Q: What does PET-OMat-S+D3(BJ) (machine-learned potential) give for Ag2ZnSiSe3S (Pmn21)?
A: The polycrystalline shear wave velocity is 1.855 km s⁻¹ and the elastic Debye temperature θD is 218.9 K.

Task: estimate the PET-OMat-S (machine-learned potential) result for TiPdTe4 (P-3m1).
Answer: softest optical mode frequency at q = 0 (negative if unstable) 20.82 cm-1

Task: estimate the PET-MAD-S 1.6 (machine-learned potential) result for ordered Sc0.5Al0.5YN2 (R-3m).
Answer: bulk elastic modulus 175 GPa

Task: estimate the GW (G0W0 from r²SCAN) result for ordered In0.25Al0.5Ga0.25As0.5Sb0.5 (Pm) (+0.75% biaxial strain in the (010) plane).
Answer: calculated electronic band gap 0.82 eV

Task: estimate the r²SCAN result for RuAl2 (Cmcm).
Answer: polycrystalline shear wave velocity 4.032 km s⁻¹ and elastic Debye temperature θD 557.4 K
Experimentally, RuAl2 (orthorhombic TiSi2 type, Fddd) has a Debye temperature of 520 K (ceramic, from elastic constants, ultrasonic pulse echo).

Q: What does r²SCAN give for ordered Zn0.5Hg0.5Te (P3m1) (-3% biaxial strain in the (11-20) plane) (remark: without LO-TO splitting)?
A: The highest phonon wavenumber at q = 0 (without LO–TO splitting) is 193 cm-1.

Q: What does rSCAN give for Fe2Co3Sn (P-3m1)?
A: The N(E) within ~0.2 eV of EF is 0.214 states/eV per atom, the spin polarization near EF is 36.71 % and the largest local spin magnetic moment μ_spin is 3.134 Bohr magnetons.

Task: estimate the LDA result for PtIr2Cu3 (P-6m2).
Answer: softest optical mode frequency at q = 0 (negative if unstable) 33.41 cm-1

Task: estimate the r²SCAN result for ZrTa2NbB4 (Pmm2).
Answer: length of lattice vector a 3.173 angstrom, unit cell dimension b 3.328 angstrom, unit-cell parameter c 8.943 angstrom, density 10.36 g/cm³ and mean nearest-neighbour (NN) spacing 2.151 angstrom

Task: estimate the HSE result for InGaAlAs3 (C2221).
Answer: calculated electronic band gap 1.42 eV

Task: estimate the GGA-PBEsol result for ZrIrCoAl (F-43m).
Answer: elastic Debye temperature θD 371.4 K

Q: What does rVV10 give for Pd2Ag3 (C2/m)?
A: The N(E) within ~0.2 eV of EF is 0.307 states/eV per atom.